Calculated properties

zincblende MnS
functional: revTPSS
zone-center TO phonon frequency: 287 cm-1

KSbSe2 [P-1, No. 2]
functional: revPBE+D3
cell parameter a: 6.349 Å
b lattice parameter: 6.331 Å
lattice constant c: 12.380 Å
α: 99.80 deg
lattice parameter β: 99.83 deg
γ: 102.92 deg

β-Bi2Mo2O9
functional: BLYP
remark: of the electrons alone, at long wavelengths
refractive index (RI): 2.22
optical birefringence: 0.0301

Rb5Li6B11O22 [C2, No. 5]
functional: optB86b-vdW
enthalpy of formation: -2.46 eV/atom

K3Ta2AsSe11 [Cc, No. 9]
functional: vdW-DF-cx
calculated smallest direct band-gap energy Eg,dir: 1.14 eV

CsCl-type TlBr, r2SCAN+rVV10 optimized structure
functional: HSE06 with spin-orbit coupling
calculated electronic band gap: 1.78 eV
experimental value: band gap = 2.7 eV (CsCl type, approximate)

LiYF4 [I41/a]
functional: SCAN
remark: without LO-TO splitting
highest-frequency Γ mode without LO–TO splitting: 455 cm-1
experimental value: highest zone-centre phonon = 447 cm⁻¹ (Raman)

tetragonal CsPb2Br5
functional: DFT-HSE06
elastic tensor component C33: 12.5 GPa
elastic tensor component C44: 6.3 GPa
elastic tensor component C66: 13.5 GPa

wurtzite CdS [P63mc]
functional: vdW-DF3-opt2
bulk elastic modulus: 58 GPa
experimental value: bulk modulus = 59 GPa

A7 Sb
functional: r2SCAN+D4
average volume per atom: 30.8 Å³ per atom
experimental value: volume = 30.14 Å³/atom (diffraction)

A15 V3Si [Pm-3n, No. 223]
functional: optB86b-vdW
cell parameter a: 4.675 Å
experimental value: a = 4.722 Å (A15)

Bi3(TeO6)(BO3) [P63, No. 173]
functional: r2SCAN, corrected for spin-orbit coupling
calculated electronic band gap: 2.88 eV

orthorhombic CsPbBr3
functional: BLYP
calculated smallest direct band-gap energy Eg,dir: 2.29 eV

Pb2MnO4 [P-421c, No. 114]
functional: HSE06+D3
cell parameter a: 12.686 Å
lattice constant c: 5.072 Å
experimental value: a = 12.773, c = 5.142 Å (diffraction)

C14 ScOs2
functional: DFT-r2SCAN
cell parameter a: 5.191 Å
lattice constant c: 8.504 Å
experimental value: a = 5.179, c = 8.484 Å (C14)

WCl4 [C2/m, No. 12]
functional: HSEsol
calculated smallest direct band-gap energy Eg,dir: 1.34 eV

6H-perovskite Ba3MgSb2O9
functional: DFT-HSE06
cell parameter a: 5.852 Å
lattice constant c: 14.452 Å
experimental value: a = 5.844, c = 14.409 Å (diffraction)

orthorhombic SrH2
functional: optB88-vdW
enthalpy of formation: -0.68 eV/atom
experimental value: formation enthalpy = -43 kcal/mol, or -0.622 eV/atom (298 K)

AsSeI [P21/c, No. 14]
functional: LAK
cell parameter a: 9.274 Å
b lattice parameter: 4.717 Å
lattice constant c: 12.863 Å
lattice parameter β: 130.39 deg

RbCu2VS4 [Ama2, No. 40]
functional: r2SCAN0
calculated smallest direct band-gap energy Eg,dir: 3.16 eV
experimental value: band gap = 1.45 eV (optical measurement)

ZnSeO3 [Pbca, No. 61]
functional: r2SCAN+D3
enthalpy of formation: -1.21 eV/atom
experimental value: ZnSeO3 (β): formation enthalpy = -652.7 kJ/mol (298 K, approximate, derived from dissolution enthalpy, acid solution calorimetry)

CaCu5-type LaNi5 [P6/mmm, No. 191]
functional: rev-vdW-DF2
enthalpy of formation: -0.30 eV/atom
experimental value: formation enthalpy = -161.4 kJ/mol (298 K, Al solution calorimetry)

Zn2MoO4(SeO3) [P21]
functional: DFT-HSE06
enthalpy of formation: -1.51 eV/atom

HgCl [I4/mmm], on the r2SCAN+rVV10 structure
functional: LC-ωPBE
calculated electronic band gap: 8.22 eV
experimental value: band gap = 3.5 eV